Simulation summary

A neutral P-on-Zr antisite (site 3 of 3) in Zr5P2Se4 in No. 12 (33-atom cell, chemical potentials of the pure elements) was studied in PET-OMat-S (machine-learned potential) (remark: doubtful: it includes the strain energy of another functional's geometry), where its formation energy equals 3.7 eV.

Within DFT-PBEsol, the (010) facet of TiIr2 in No. 65 (slab thickness = 5.9 Å) is found to have a specific surface energy of 3.3 J m⁻².

Fe2P-type Pt2Ge in P-62m was studied in DFT-PBEsol, where its E_form equals -0.4 eV/atom.

Within DFT (r2SCAN), Zn substituting for Fe (site 2 of 3) in Fe3Co in No. 12 (1-in-24 replacement) is found to have a density of states N(E) averaged over approximately E_F ± 0.4 eV of 0.446 states/eV per atom, a spin polarization ratio near the Fermi energy of -39.64 %, a total spin moment per cell of 75.38 μ_B and a largest on-site spin moment of 2.890 μ_B.

An atomically thin sheet of ZrNbTe4 in No. 12 (number of layers: 1) was studied in rev-vdW-DF2 (remark: doubtful: it includes the strain energy of another functional's geometry), where its E_form equals -0.5 eV/atom.

A slab cut parallel to the (10-10) plane of Sc3NiAl3Si2 (slab thickness of about 11 Å, indexed in the ordered cell, Sc atoms nearest the surface replaced with Ti) was studied in hybrid DFT (HSE06), where its calculated bandgap equals 0.0 eV.

A neutral Pt vacancy (site 2 of 3) in La2ScPt4Ga3 in No. 115 (30-atom cell, chemical potentials of the pure elements) was studied in hybrid DFT (HSE06) (remark: doubtful: it includes the strain energy of another functional's geometry), where its formation energy equals 2.1 eV.

Within MS1, a neutral As vacancy (site 2 of 2) in In2Al2NAs3 in No. 38 (calculated in a cell of 32 atoms) is found to have a density of states N(E) averaged over approximately E_F ± 0.4 eV of 0.088 states/eV per atom.

Within r²SCAN+SOC, a neutral Zn-on-Zr antisite (site 2 of 2) in ScZr4Zn5 in No. 123 (40-atom cell, chemical potentials of the pure elements) (remark: doubtful: it includes the strain energy of another functional's geometry) is found to have a formation energy of 0.7 eV.

Within rVV10, V2CdCl6 in No. 12 (remark: not the ground state) is found to have an E_form of -1.3 eV/atom.

Within DFT (r2SCAN), Nb3Cd2 in No. 69 is found to have a mass density of 8.703 g cm⁻³, an avg. NN distance r_NN of 2.859 angstrom and an average distance from Nb to its 8 nearest neighbors of 2.856 angstrom.

Within DFT (LDA), the (110) facet of LaYAgAl in No. 99 (slab thickness = 10.1 Å) is found to have a density of states N(E) averaged over approximately E_F ± 0.2 eV of 0.982 states/eV per atom.

The (11-20) facet of KClF2 in No. 166 (slab thickness = 6.5 Å) was studied in DFT (r2SCAN), where its specific surface energy equals 0.2 J m⁻².

Within DFT (r2SCAN), a neutral As self-interstitial in Ta2Nb2As5P3 in No. 8 (calculated in a cell of 36 atoms) is found to have a calculated ε(lowest unoccupied) − ε(highest occupied) of 0.000 eV.

Within DFT (r2SCAN), HfPdGa in P-62c is found to have a length of lattice vector a of 7.160 angstrom and a unit cell dimension c of 6.908 angstrom. When it is measured, a = 7.157, c = 6.894 Å (293 K, diffraction).

Sn substituting for In (site 5 of 5) in In5GaAs3Sb3 in No. 25 (1-in-10 replacement) was studied in BEEF-vdW, where its energy of substitution equals 0.5 eV.